Calculated properties

crystal, space group, case, method, remark, result, observed
MgHf3C4, No. 221, -, MACE-MPA-0 (machine-learned potential), -, v_L (polycrystal) 6.245 km/s; polycrystalline shear wave velocity 3.678 km/s; Debye temperature from elastic constants 523.0 K, -
PbLaZnNbO6, No. 146, -, DFT (r2SCAN), -, heat of formation -2.57 eV/atom, -
Zr4V3CrGe4, No. 12, -, DFT (PBEsol), -, cell volume per atom 16.3 Å^3/atom, -
AcAg2BS4, I222, -3.6% uniaxial strain along [100], DFT (PBEsol), -, computed band-gap energy 0.46 eV, -
hexagonal BN, -, (0001) plane strained biaxially by -1.2%, DFT (LDA), -, computed lowest direct band-gap energy E_dir 4.510 eV, "BN (hexagonal layered, P63/mmc): smallest direct gap 6.36 eV (film, 300 K, photocurrent excitation spectroscopy)"
HfS3, No. 11, under uniaxial strain of -3% in the [010] direction, optB88-vdW, -, cell volume per atom 20.4 Å^3/atom, -
Ti3Cu, No. 223, at the lattice parameters of Ti3Au, hybrid DFT (HSE06), -, lowest q = 0 optical phonon frequency ν_opt (minus sign if imaginary) 114.5 cm⁻¹, -
AgAlSiS4, No. 82, -, DFT (r2SCAN), -, static relative permittivity 7.4, -
SrZrSi2O7, No. 63, -, SevenNet-l3i5+D3(BJ) (machine-learned potential), -, lowest q = 0 optical phonon frequency ν_opt (minus sign if imaginary) 66.54 cm⁻¹, -
L12 Fe3Ga, No. 221, (001) plane strained biaxially by -1%, DFT (r2SCAN), -, density ρ 8.203 g/cc; average nearest-neighbour interatomic distance 2.549 Å; shortest Fe–neighbor distance in the first coordination shell 2.549 Å; d_max from Fe to its first coordination shell 2.582 Å; strain perpendicular to the (001) plane 1.525 %, -
MnHfBr6, R-3, -, HISS, -, cell volume per atom 29.2 Å^3/atom, -
In4Al2PAs5, No. 156, -, PET-MAD-S 1.6 (machine-learned potential), -, G_VRH 30.47 GPa; Hill Young's modulus E_H 78.61 GPa; elastic modulus C11 105.2 GPa; elastic modulus C12 46.45 GPa; elastic modulus C13 32.46 GPa; elastic modulus C33 129.2 GPa, -
MgHg3Se3Te, No. 156, -, AM05, without LO-TO splitting, maximum zone-center phonon frequency (no LO-TO splitting) 276 cm⁻¹, -
Sc2GeS4, R-3m, -, DFT (LDA), doubtful: it includes the strain energy of another functional's geometry, heat of formation -0.87 eV/atom, -
BaRu2Cd, R-3m, -, PET-OMat-S (machine-learned potential), without LO-TO splitting, maximum zone-center phonon frequency (no LO-TO splitting) 235 cm⁻¹, -
Sc3Zn2Ge, P-3m1, -, DFT (PBEsol), -, elastic modulus C33 178.2 GPa; elastic modulus C44 37.77 GPa; Voigt-Reuss-Hill Poisson ratio ν_VRH 0.279; v_L (polycrystal) 5.306 km/s; polycrystalline shear wave velocity 2.940 km/s; Debye temperature from elastic constants 373.1 K, -